Calculated properties

[LAK] Al2Si2O7 (space group P21/c), (010) surface, 14.0 Å film: ionization potential = 8.3 eV
[DSH+SOC] Na3Mg2BiO6 (space group C2/m), Rb substituting for Na (site 1 of 2), 1 in 12: computed gap between the highest occupied and lowest unoccupied levels = 5.016 eV
[HSE06 hybrid DFT] Ba2SrAu (space group P4/mmm), neutral native gold interstitial, pure-element reservoirs, 32-atom supercell (remark: doubtful: it includes the strain energy of another functional's geometry): defect formation enthalpy ΔH_f = -1.5 eV
[GGA-PBEsol] iridium diphosphide (space group P21/c), (010) surface plane, thickness t = 11.6 Å: ionization potential = 5.2 eV
[r2SCAN meta-GGA] MgRh2PdB (space group P4/mmm), neutral antisite rhodium on the magnesium sublattice, periodic cell with 30 atoms: average displacement of first-nearest-neighbor atoms away from the defect site = -0.073 Å, greatest distance moved by any host atom = 0.259 Å
[rVV10] HCuTlSeO5 (space group P21/m) (remark: not the ground state): largest local magnetic moment (spin contribution) = 0.637 μ_B
[GGA-PBEsol] MgZnSnO4 (space group Imma), neutral antisite zinc on the magnesium sublattice, pure-element reservoirs, 28-atom supercell: defect formation enthalpy ΔH_f = 2.6 eV
[HSE06 hybrid DFT] HfTa4VC4 (space group P2/m): density of states within about 0.4 eV of the Fermi energy = 0.254 states/eV per atom
[r2SCAN+rVV10] MoNiCu2 (space group P4mm), (110) surface, 5.5 Å film: specific surface energy = 2.7 J/m2
[MS0] YbNi2B2C (space group I4/mmm), (100) surface, 6.9 Å film (remark: doubtful: it includes the strain energy of another functional's geometry): specific surface energy = 2.0 J/m2
[r2SCAN+SOC] HfTa3WC5 (space group I4mm), (110) surface plane, thickness t = 8.9 Å (remark: doubtful: it includes the strain energy of another functional's geometry): specific surface energy = 1.5 J/m2
[HSE06 hybrid DFT] FrInO2 (space group I-42d): a-axis lattice constant = 6.345 Å, c-axis length = 8.740 Å, ρ_calc = 6.981 g/cm³, ⟨d_NN⟩ = 2.322 Å, minimum nearest-neighbour distance = 2.056 Å
[AM05] ScZn2 (space group P63/mmc), cadmium substitutional on zinc (6-fold site), 1 of 24 replaced: density of states within about 0.4 eV of the Fermi energy = 0.879 states/eV per atom
[r2SCAN+SOC] MgGa2 (space group Fd-3m), neutral missing gallium atom, supercell of 48 atoms, under gallium-rich conditions (remark: doubtful): defect formation enthalpy ΔH_f = -0.3 eV
[LDA+SOC] V3W (space group Fm-3m), (110) surface plane, thickness t = 6.4 Å: density of states within about 0.2 eV of the Fermi energy = 1.327 states/eV per atom
[DFT-LDA] Cs2Mn3Se4 (space group Ibam), neutral native manganese interstitial, periodic cell with 36 atoms (remark: not the ground state): computed widest band gap in the vicinity of the Fermi level = 0.267 eV, computed gap between the highest occupied and lowest unoccupied levels = 0.031 eV
[DFT-LDA] PtSnSe, (100)-oriented film, approx. thickness 9 Å, Pb instead of the outermost Sn: computed E_gap = 0.0 eV
[r2SCAN+SOC] In3Ga2Al3As8 (space group Cm), sulfur substitutional on arsenic (site 4 of 8), 1 of 24 replaced (remark: doubtful: it includes the strain energy of another functional's geometry): energy of substitution = 0.4 eV
[MEAM (force field)] Mn3Ni (space group I4/mmm) (remark: without LO-TO splitting): highest phonon wavenumber at q = 0 (without LO–TO splitting) = 237 cm-1
[SCAN+rVV10] TiCu2 (space group Cmcm), (010) surface plane, thickness t = 11.3 Å: work function φ = 4.7 eV
[r2SCAN meta-GGA] NaTl3Cu4Te2O12 (space group C2/m) (remark: not the ground state): a-axis lattice constant = 12.99 Å, length of lattice vector b = 9.371 Å, c-axis length = 5.239 Å
[r2SCAN meta-GGA] Zr2Ir6B (space group Fm-3m), (111) surface plane, thickness t = 18.6 Å: density of states within about 0.2 eV of the Fermi energy = 0.392 states/eV per atom
[DFT-LDA] B6C (space group R-3m), gallium substitutional on carbon, 25% Ga-doped (remark: doubtful: the average over energy may be far from the value at the Fermi level itself, and can even change the other way): density of states within about 0.4 eV of the Fermi energy = 0.145 states/eV per atom
[HSE06+D3] hexagonal mercury monoxide, zinc substitutional on mercury, 1 of 12 replaced: computed widest band gap in the vicinity of the Fermi level = 2.302 eV, computed gap between the highest occupied and lowest unoccupied levels = 2.302 eV [measured: undoped HgO (Pnma): band gap 1.9 eV (powder)]
[HSE06+D3(BJ)] TaNb2MoS8 (space group Cm), neutral native tantalum interstitial, pure-element reservoirs, 24-atom supercell (remark: doubtful: it includes the strain energy of another functional's geometry): defect formation enthalpy ΔH_f = -3.1 eV
[r2SCAN+SOC] La2Pd2In (space group P4/mbm), (100) surface plane, thickness t = 11.7 Å: work function φ = 2.8 eV
[MS2] SnGe2Si3N8 (space group Pm), In substituting for Ge (site 1 of 2), 1 in 4: total magnetization of the cell = 1 μ_B, largest local magnetic moment (spin contribution) = 0.390 μ_B
[HSE06 hybrid DFT] VPdNi4 (space group F-43m), neutral N interstitial, 24-atom cell: density of states within about 0.4 eV of the Fermi energy = 0.578 states/eV per atom
[DD-PBE0] germanium disulphide (space group P42/nmc), tin substitutional on germanium, 1 of 8 replaced: computed widest band gap in the vicinity of the Fermi level = 2.468 eV, computed gap between the highest occupied and lowest unoccupied levels = 2.468 eV [measured: undoped GeS2 (amorphous): optical gap 3.07 eV]
[GGA-PBEsol] Ag6CuPt7 (space group Amm2): volume per atom = 15 Å3/atom
[r2SCAN+SOC] Hf3C2N (space group P-3m1), (10-10) surface plane, thickness t = 5.6 Å: work function φ = 4.4 eV
[PBEsol+U] MgMn2SnO6 (space group R3): largest local magnetic moment (spin contribution) = 4.454 μ_B